Calculated properties

Q: What does GGA-PBE give for NdPt5 (P6/mmm) (+2% uniaxial strain along [0001])?
A: The length of lattice vector a is 5.384 Å, the lattice parameter c is 4.521 Å, the density is 16.38 g/cm³, the average nearest-neighbor distance is 2.779 Å, the smallest first-neighbour distance of neodymium is 3.109 Å and the largest Nd–ligand distance in the first coordination shell is 3.515 Å.
In experiments on unstrained NdPt5 (P6/mmm), a = 5.346, c = 4.392 Å (diffraction).

Q: What does GGA-PBEsol give for monoclinic InB5As6 (Cm)?
A: The average nearest-neighbor distance is 2.112 Å, the length of lattice vector a is 6.125 Å, the cell length b is 10.62 Å, the lattice parameter c is 6.109 Å, the β angle of the conventional unit cell is 109.4 ° and the mean distance d_avg of the 4 nearest atoms from the B site is 2.114 Å.

Q: What does GGA-PBEsol give for hexagonal close-packed Ru (+2% equibiaxial strain in (0001), other strain components zero)?
A: The average nearest-neighbor distance is 2.649 Å, the smallest first-neighbour distance of ruthenium is 2.649 Å and the largest Ru–ligand distance in the first coordination shell is 2.745 Å.

Task: estimate the GGA-PBE result for LuMn4Si2 (P42/mnm).
Answer: volume 13.2 Å³ per atom